DFT results

GaSbSn2 (I-42d)
functional: r2SCAN+rVV10, with independent particles
film's extinction coefficient k at 193 nm: 2.06
film's refractive index n at 193 nm: 0.72
thickness for an optical density of 3 at 193 nm: 56 nm

MoSe4TiV (Cm)
functional: DFT-r2SCAN
bulk modulus: 83 GPa

spinel MnSc2Se4
functional: DFT-r2SCAN
formation energy: -1.7 eV/atom

AuPt6Sn (Fm-3m)
functional: DFT-r2SCAN
formation energy: -0.2 eV/atom

GeHf2 (I4/mcm)
functional: DFT-r2SCAN
density: 12.39 g/cm³
energy above competing phases: -55 meV/atom
states at Fermi level: 0.37 per eV per atom

Ti5SiSb2 (I4/mcm), (101) surface
functional: DFT-r2SCAN
surface energy: 1.7 J/m2

InNaTe4Zn2 (I-42m)
functional: AMSET without the carriers' screening of phonons (r2SCAN's bands fitted to HSE06's, with spin-orbit coupling)
mobility of holes at 600 K by AMSET: 18 cm²/(V s)
peak power factor with holes at 600 K by AMSET: 10.3 μW/(cm K²)
Seebeck coefficient with 10¹⁹ holes per cm³ at 600 K by AMSET: 393 μV/K
peak figure of merit with holes at 600 K for an assumed lattice: 0.46
mobility of holes at 600 K by AMSET along the second-best axis: 17 cm²/(V s)
rate at which polar phonons scatter holes in the pure crystal at 600 K: 126.8 per ps

O2RbTb (R-3m)
functional: r2SCANh
density: 6.66 g/cm³
energy above competing phases: -114 meV/atom

Cr4GeSe8 (F-43m)
functional: DFT-r2SCAN
formation energy: -0.7 eV/atom

SSeTa4 (P4mm)
functional: Ziman's formula (on r2SCAN's electron-phonon coupling, with PBEsol's spin-orbit correction)
rise of the phonon-limited resistivity with temperature at 300 K in r2SCAN, with any correction for spin-orbit coupling: 0.355 % per K

Pr12Ni6Zn (Im-3), (321) surface, no spin
functional: DFT-r2SCAN
remark: perhaps lowered by a distortion
surface energy: 0.9 J/m2

hafnium oxysulfide (HfOS) (P213)
functional: DFT-r2SCAN
shear modulus: 65 GPa
Young's modulus: 170 GPa

Sc5Mo2 (C2/m)
functional: DFT-r2SCAN
formation energy: 0.2 eV/atom

CaAl2Si2-type As2BaMg2
functional: r2SCAN with independent particles and HSE06's gap, where absorption reaches 1 per μm
remark: by direct transitions alone, 0.56 eV above the indirect gap
photon energy at which absorption reaches 1 per μm: 2.23 eV

N2Ti4Zr (R-3m)
functional: DFT-r2SCAN
volume: 14 Å³/atom

Bi2O5Ti (Cmc21)
functional: DFT-r2SCAN
shear modulus: 39 GPa
Young's modulus: 88 GPa

SSeSi (P21/c)
functional: B3LYP
computed least direct gap: 4.52 eV
computed band gap with spin-orbit coupling: 4.37 eV
density: 1.63 g/cm³
energy above competing phases: 27 meV/atom
observed: SSeSi (phase not stated): density = 2.67 g/cm³ (orthorhombic, shock-synthesised, X-ray density)

CuInSSe (I212121)
functional: DFT-HSE06
computed band gap: 1.0 eV
observed: CuInSSe (alloy, I-42d): band gap = 1.2 eV

Mg3Ga2S6 (R3)
functional: DFT-r2SCAN
bulk modulus: 42 GPa

lithium nickel vanadate (LiNiVO4) (P4122), temperature: 300
functional: Boltzmann equation in r2SCAN+U
remark: without scattering by spins
mean lattice thermal conductivity at 300 K by the Boltzmann equation in r2SCAN+U: 6.12 W/(m K)
lattice thermal conductivity in r2SCAN+U at 300 K in the worst direction: 6.04 W/(m K)
ratio of the best direction's lattice thermal conductivity to the worst's at 300 K by the Boltzmann equation in r2SCAN+U: 1.04

indium(III) sulfide (In2S3) (Imm2)
functional: DFT-HSE06
formation energy: -0.6 eV/atom
observed: In2S3 (I41/amd): formation enthalpy = -355.6 kJ/mol (298 K)

K4O6Os (R-3c)
functional: Boltzmann equation in r2SCAN
share of the lattice thermal conductivity that is tunnelling between modes at 300 K by the Boltzmann equation in r2SCAN: 19.38 %
ratio of the lattice thermal conductivity in r2SCAN at 300 K in the best direction to that in the worst: 1.4
lattice thermal conductivity in r2SCAN at 300 K in the worst direction: 1.02 W/(m K)
mean width of the phonons, as a share of their frequency, in r2SCAN at 300 K: 5.0 %
mean lattice thermal conductivity at 300 K by the Boltzmann equation in r2SCAN: 1.16 W/(m K)

La2Pt4Al3 (Cmce), (101) surface
functional: DFT-r2SCAN
surface energy: 1.2 J/m2

ScRu4Ga3 (Im-3m)
functional: DFT-r2SCAN
volume: 14 Å³/atom

SbSe3Te (P21/m)
functional: r2SCAN+rVV10
bulk modulus: 29 GPa

P2Rb4Se9(021) (C2/c)
functional: r2SCAN+rVV10
surface energy: 0.3 J/m2

Ir2S2Sc7 (Imm2)
functional: DFT-r2SCAN
computed band gap: 0.0 eV

Ba2Mo3O10 (C2/m)
functional: r2SCAN+U
shear modulus: 55 GPa
Young's modulus: 141 GPa

TiRh2Be (Fm-3m)
functional: DFT-r2SCAN
volume: 13 Å³/atom

Ga3Ni4Si (R3)
functional: DFT-r2SCAN
spin polarisation of the current, negative for the minority spin: 0.00 %
lowest plasma frequency of any direction: 4.15 eV
highest plasma frequency of any direction: 4.29 eV
resistivity times mean free path: 16.9 10⁻¹⁶ Ω m²
resistivity times mean free path, along the best axis: 16.4 10⁻¹⁶ Ω m²
resistivity times mean free path, along the worst axis: 17.2 10⁻¹⁶ Ω m²

Cr3NRh (Pm-3m)
functional: r2SCAN+rVV10
formation energy: -0.4 eV/atom

Sc2TeO6 (P321)
functional: DFT-r2SCAN
lattice thermal conductivity along a at 300 K by the Boltzmann equation in r2SCAN: 6.90 W/(m K)
lattice thermal conductivity along b at 300 K by the Boltzmann equation in r2SCAN: 6.90 W/(m K)
lattice thermal conductivity along c at 300 K by the Boltzmann equation in r2SCAN: 7.87 W/(m K)
free path beyond which half of the heat is carried at 300 K by the Boltzmann equation in r2SCAN: 62.8 nm
mean lattice thermal conductivity with one isotope of each element at 300 K by the Boltzmann equation in r2SCAN: 7.30 W/(m K)
share of the heat-carrying phonons' scattering that is by four-phonon collisions at 300 K by the Boltzmann equation in r2SCAN: 2.4 %